Q: What does r2SCAN meta-GGA give for hafnium molybdenum silicide (HfMoSi) (P-62m)?
A: The calculated E_gap is 0.0 eV.

Task: estimate the DFT-LDA result for nickel boride (NiB) (C2/c).
Answer: density of states within about 0.4 eV of the Fermi energy 0.480 states/eV per atom

Task: estimate the HSE06 hybrid DFT result for a (11-20)-oriented KICl2 surface (P6_3/mmc) (film 5.0 angstroms in thickness).
Answer: calculated E_gap 3.6 eV

Q: What does AM05 give for Bi substituting for S (site 1 of 3) in a sheet of ZrSnTeS3 (1 in 18) (remark: doubtful: it includes the strain energy of another functional's geometry)?
A: The substitution energy E_sub is 2.4 eV.

Q: What does r2SCAN meta-GGA give for Bi_Mn in thallium copper manganese selenide (TlCuMnSe2) (I-4m2) (1 of 5 replaced) (remark: not the ground state)?
A: The calculated largest energy gap near the Fermi level is 0.531 eV and the calculated E_LUMO − E_HOMO is 0.531 eV.

Task: estimate the PET-MAD-S 1.6 (machine-learned potential) result for the Sc-Pd-Zn compound Sc3Pd2Zn (P4/mmm).
Answer: elastic tensor component C44 43.24 GPa, Poisson's ratio (Voigt–Reuss–Hill average) 0.308, longitudinal sound velocity vl (polycrystalline) 4.721 km s⁻¹, transverse acoustic velocity vT in polycrystalline form 2.485 km s⁻¹ and θD from elastic constants 315.2 K

Q: What does DFT (PBEsol) give for B substituting for C (next to 3 C) in GeSiC3 (Imm2) (1 in 30) (remark: doubtful: it relaxed to a cell whose proportions differ from the given one's by over 8%)?
A: The density of states within about 0.4 eV of the Fermi energy is 0.099 states/eV per atom.

Task: estimate the SOGGA result for the (110) surface of InSnI3 (C2/m) (4.3 Å film).
Answer: ionization energy 5.7 eV

Task: estimate the rigid-ion Morse (force field) result for TiSiO4 (P2_1/c).
Answer: atomic volume 9 Å3/atom

Q: What does r²SCAN+D3(BJ)-ATM give for Ga_Al in a sheet of AlAsSiS (1 of 12 replaced)?
A: The substitution energy E_sub is 0.5 eV.

Q: What does HISS give for the (110) surface of Sr-Cu compound Sr2Cu (I4/mmm) (film 8.0 angstroms in thickness)?
A: The density of states within about 0.2 eV of the Fermi energy is 0.803 states/eV per atom.

Task: estimate the SOGGA result for a (100)-oriented CaInClBr2 surface (Cmcm) (film 8.5 angstroms in thickness).
Answer: calculated lowest direct band-gap energy E_dir 2.748 eV

Q: What does LDA+U give for RbNiC2N2Br (I4/mmm)?
A: The largest on-site spin moment is 1.702 μ_B.

Task: estimate the DFT-LDA result for Cu4Si2SeS5 (Cm) (remark: doubtful: it includes the strain energy of another functional's geometry).
Answer: formation energy referenced to the Cmc21 phases of Cu2SiS3 and Cu2SiSe3 0.445 meV/atom

Task: estimate the HSE06+D3(BJ) result for Bi_S (site 1 of 2) in tantalum sulfide (TaS2) (R-3m) (1 of 16 replaced).
Answer: density of states within about 0.4 eV of the Fermi energy 0.382 states/eV per atom

Q: What does HSE06 hybrid DFT give for MoPO4F (C2/c)?
A: The net magnetization is 0.3 μB/atom.

Task: estimate the vdW-DF3-opt2 result for neutral Se_i in yttrium zinc selenide (Y4ZnSe3) (Pm-3m) (32-atom supercell, referenced to the pure elements) (remark: doubtful: it includes the strain energy of another functional's geometry).
Answer: E_form 0.0 eV

Task: estimate the r²SCAN+D3(BJ) result for Ta4Te7S (Pm) (remark: doubtful: it includes the strain energy of another functional's geometry).
Answer: enthalpy of formation -0.5 eV atom⁻¹

Task: estimate the DFT (PBEsol) result for Cl_Se in chalcopyrite CuInSe2 (1 of 16 replaced).
Answer: substitution energy E_sub 0.6 eV

Task: estimate the rev-vdW-DF2 result for the (001) surface of Hf-Sn compound Hf2Sn (I4/mmm) (film 9.6 angstroms in thickness) (remark: doubtful: it includes the strain energy of another functional's geometry).
Answer: surface energy σ 2.7 J m-2

Q: What does rVV10 give for BiSeI (P21/m) (remark: without LO-TO splitting)?
A: The highest Γ-point phonon frequency is 164 cm-1.
In the lab, BiSeI (Pnma) shows a highest zone-centre phonon of 181 cm⁻¹ (film, Raman).

Task: estimate the AM05+U result for neutral V_F in strontium chromium fluoride (SrCrF4) (I4/mcm) (24-atom supercell).
Answer: M_tot per cell 17 μ_B and largest on-site spin moment 4.102 μ_B

Q: What does r²SCAN+SOC give for Pb substituting for Sb in ZrSbSe (C2/m) (1 in 10) (remark: doubtful: it includes the strain energy of another functional's geometry)?
A: The substitution energy E_sub is 0.9 eV.

Task: estimate the HSE12s result for Cs8SeCl5Br2 (C2/m) (dopants on nearby sites) (remark: doubtful: it includes the strain energy of another functional's geometry).
Answer: pair interaction energy (negative = attractive) -0.039 eV

Q: What does PBE0 give for CsTiTeSe (Cc)?
A: The net magnetization is 0.2 μB/atom.

Q: What does TM give for Pb_Sn (site 2 of 3) in La-Ga-Sn compound La4GaSn3 (Pmm2) (1 of 12 replaced)?
A: The density of states within about 0.4 eV of the Fermi energy is 0.831 states/eV per atom.

Q: What does r2SCAN meta-GGA give for calcium zinc tungsten oxide (CaZnW2O8) (I-4)?
A: The enthalpy of formation is -2.4 eV atom⁻¹.

Task: estimate the r2SCAN meta-GGA result for Zr4GeSi (P4/mcc).
Answer: a-axis length 6.654 angstrom, lattice parameter c 5.345 angstrom, mass density 6.535 g/cm3, mean nearest-neighbour distance 2.775 angstrom and smallest interatomic separation 2.672 angstrom

Q: What does HSE06 hybrid DFT give for Li2AgVS3Se (Cm)?
A: The calculated E_gap is 2.3 eV.

Q: What does HSE06 hybrid DFT give for the (110) surface of Ti4AgAl5 (P4/mmm) (8.0 Å film) (remark: doubtful: it includes the strain energy of another functional's geometry)?
A: The surface energy σ is 1.8 J m-2.

Task: estimate the HSE06 hybrid DFT result for Rh_Cu in 3R-CuGaO2 (with 25% rhodium) (remark: doubtful).
Answer: calculated largest energy gap near the Fermi level 0.791 eV
Measurements on undoped CuGaO2 (R-3m) find a band gap of 2.55 eV (powder, optical absorption).

Task: estimate the r²SCAN+D3(BJ) result for a sheet of ZrSe2Cl2 (C2/m) (1 layer).
Answer: cleavage energy 0.3 J m-2